| formula | space group | system | experiment | functional | remark | result |
|---|---|---|---|---|---|---|
| CoS2 | Pa-3 | - | ordered moment = 0.882 μB (pyrite type, single crystal, for Co, 20 K, unpolarised neutron diffraction) | MS2 | - | local spin moment on Co 1.00 μB |
| KTaO3 | Pm-3m | - | - | r2SCAN+D3 | - | NAC-corrected ω_max at Γ 808 cm^-1 |
| alpha-bismuth triborate | C2, no. 5 | - | - | r2SCAN+D4 | - | isotropic shear modulus 35.5 GPa; Young's modulus of a randomly oriented polycrystal 87.2 GPa; ν_iso 0.229; elastic modulus C11 233 GPa; elastic modulus C12 66.8 GPa; elastic modulus C13 68.5 GPa |
| RbYTe2O6 | Pnma, no. 62 | - | a = 13.728, b = 6.041, c = 8.632 Å (298 K, diffraction, on the paper's own axes) | HSEsol | - | lattice constant a 13.620 Å; unit-cell parameter b 6.009 Å; unit-cell edge length c 8.618 Å |
| CsSCN (cesium thiocyanate) | Pnma, no. 62 | - | - | LAK | - | calculated band-gap energy 4.8 eV |
| Cs2In2Te6O16 | P-1, no. 2 | - | - | PBE | - | lattice constant a 5.888 Å; unit-cell parameter b 8.045 Å; unit-cell edge length c 11.433 Å; unit cell angle ∠(b, c) 78.85 deg; β angle 89.67 deg; interaxial angle gamma 71.50 deg |
| LuCd4O(BO3)3 | Cm | on the r2SCAN structure | - | G₀W₀@PBE | - | calculated minimum direct band gap 4.10 eV |
| L10 HgPt | - | - | a = 2.971, c = 3.825 Å (diffraction) | revPBE | - | lattice constant a 3.050 Å; unit-cell edge length c 3.958 Å |
| dioptase (CuSiO3·H2O) | - | - | - | r2SCAN+D3 | in its own antiferromagnetic order | net magnetic moment μ 0.0 μ_B/atom |
| BiVO8Se2 | P21/c, no. 14 | - | - | revTPSS | - | ΔHf -1.3 eV atom⁻¹ |
| Rb2ZrF6 (rubidium hexafluorozirconate) | P-3m1, no. 164 | - | a = 6.16, c = 4.82 Å (diffraction) | r2SCAN+rVV10 | - | lattice constant a 6.064 Å; unit-cell edge length c 4.698 Å |
| L12 scandium trialuminide | Pm-3m, no. 221 | - | - | HSE06 | - | elastic modulus C33 196 GPa; elastic modulus C44 76.7 GPa; elastic modulus C66 76.7 GPa |
| YAG (YAG) | - | - | shear modulus = 115.7 GPa (ceramic), Young's modulus = 300 GPa (ceramic), Poisson's ratio = 0.24, C11 = 333 GPa (cubic), C12 = 110.7 GPa (garnet, single crystal, 298 K) | optB86b-vdW | - | isotropic shear modulus 106 GPa; Young's modulus of a randomly oriented polycrystal 265 GPa; ν_iso 0.251; elastic modulus C11 316 GPa; elastic modulus C12 108 GPa; elastic modulus C13 108 GPa |
| RbClO3 (rubidium chlorate) | R3m, no. 160 | - | volume = 17.51 Å³/atom (diffraction) | BLYP | it relaxed far from the starting structure | atomic volume 21 Å^3/atom |
| Bi4O9B2 | P21/c, no. 14 | - | band gap = 3.02 eV | r2SCANh | - | calculated minimum direct band gap 3.99 eV |
| tetragonal BaO2 | I4/mmm | - | static permittivity = 10.7 (C11, at 2 MHz) | r2SCAN+D4 | - | low-frequency dielectric constant 14 |
| zincochromite (zinc chromite) | - | - | a = 8.327 Å (spinel, X-ray diffraction) | r2SCAN | - | lattice constant a 8.322 Å |
| Pb5Ge3O11 | P3 | - | volume = 16.95 Å³/atom (298 K, diffraction) | r2SCAN+rVV10 | - | atomic volume 17 Å^3/atom |
| CuSO4 (copper sulfate) | Pnma, no. 62 | - | formation enthalpy = -769.9 kJ/mol, or -1.33 eV/atom (orthorhombic, 298 K) | PBE | - | ΔHf -1.0 eV atom⁻¹ |
| Rb2Zn3Se4O12 | P21/c, no. 14 | - | - | r2SCANh | - | ΔHf -1.3 eV atom⁻¹ |
| RbAg2SbS4 | P3221 | - | - | HSE06 | - | ΔHf -0.5 eV atom⁻¹ |
| alpha-nickel(II) sulfide | P63/mmc, no. 194 | - | bulk modulus = 156 GPa (NiAs type, diamond-anvil powder XRD) | BLYP | - | incompressibility 92 GPa |
| diamond cubic Si | Fd-3m | - | shear modulus = 64.5 GPa, Young's modulus = 160 GPa (diamond), Poisson's ratio = 0.23 (polycrystal), C11 = 165.8 GPa (single crystal, 300 K), C12 = 63.9 GPa (diamond, single crystal, pure), C13 = 67.4 GPa (single crystal, sample axes, axes 1 and 2 not cube axes, laser ultrasonics group velocity) | rVV10 | - | isotropic shear modulus 63.2 GPa; Young's modulus of a randomly oriented polycrystal 152 GPa; ν_iso 0.204; elastic modulus C11 150 GPa; elastic modulus C12 53.7 GPa; elastic modulus C13 53.7 GPa |
| TbVO4 (terbium vanadate) | I41/amd, no. 141 | - | - | B3LYP | 4f levels left out | calculated minimum direct band gap 4.79 eV |